Simulation summary

PBE+D3(BJ) run on Ta2O3Se in P3m1 finished: formation energy per atom = -1.83 eV atom⁻¹
PET-OMat-S (machine-learned potential) run on inverse perovskite InSc3N finished: lowest q = 0 optical phonon frequency ν_opt (minus sign if imaginary) = 146.6 1/cm
PBEsol+D3(BJ) run on trigonal SbI3, at a pressure of 2 GPa finished: calculated electronic band gap = 1.83 eV [lab value: SbI3 (R-3) at ambient pressure: band gap = 2.3 eV]
WC run on rutile RuO2, at a pressure of 3 GPa finished: mean density of states in a window of roughly ±0.2 eV centred on EF = 0.548 states/eV per atom
DFT (PBEsol) run on ordered MoSi0.5Ge1.5 in Pm finished: mean density of states in a window of roughly ±0.4 eV centred on EF = 0.135 states/eV per atom
DFT (PBEsol) run on Al5GaPAs5 in Cm, in the InAl5PAs5 lattice finished: calculated minimum direct band gap = 1.397 eV
DFT (PBE) run on ordered Ge0.4Si0.6C in P3m1, (0001) in-plane biaxial strain of -3% finished: E_strain = 36.24 meV/atom, ⟨σ∥⟩ (tension positive) = -18.18 GPa
DFT (PBEsol) run on Ga3P2As in I-4m2 finished: second-order elastic constant C33 = 125.6 GPa, second-order elastic constant C44 = 62.84 GPa, Voigt-Reuss-Hill Poisson ratio ν_VRH = 0.242, calculated Vickers hardness (empirical relation) = 7.494 GPa, polycrystalline longitudinal sound velocity = 5.646 km/s, polycrystalline transverse sound velocity = 3.292 km/s
LAK run on WVC2 in Pmm2, in the TaWC2 lattice finished: mean density of states in a window of roughly ±0.2 eV centred on EF = 0.840 states/eV per atom, Fermi velocity averaged over the Fermi surface = 2.471 10⁵ m/s
PET-OMat-S (machine-learned potential) run on ordered CdS0.5Se0.5 in P-4m2, (001) in-plane biaxial strain of +4.5% finished: E_strain = 14.92 meV/atom, ⟨σ∥⟩ (tension positive) = 1.872 GPa
DFT-LDA run on Bi2Se3, ultrathin sheet finished: electron affinity χ = 5.30 eV
DFT (PBE) run on calcite-type VBO3, AFM, alternating (0001) planes finished: lattice parameter a = 4.654 Å, c lattice constant = 14.73 Å, density = 3.958 g/cm³, average nearest-neighbour interatomic distance = 1.520 Å [lab value: VBO3 (R-3c): a = 4.573, c = 14.32 Å (diffraction)]
DFT (PBEsol) run on L12 Ni3Mn in Pm-3m finished: mean atomic volume = 10.8 Å^3/atom [lab value: volume = 11.60 Å³/atom (diffraction)]
HSE06@PBE run on Mg5ZnS6 in C2/m, +1% uniaxial strain along [100] finished: calculated electronic band gap = 2.82 eV
r2SCAN meta-GGA run on ScGeInTe4, sheet (remark: doubtful) finished: work function Φ = 5.17 eV
HSE06 hybrid DFT run on SnSiO4 in P-6m2, on the lattice of GeSiO4 finished: calculated electronic band gap = 6.05 eV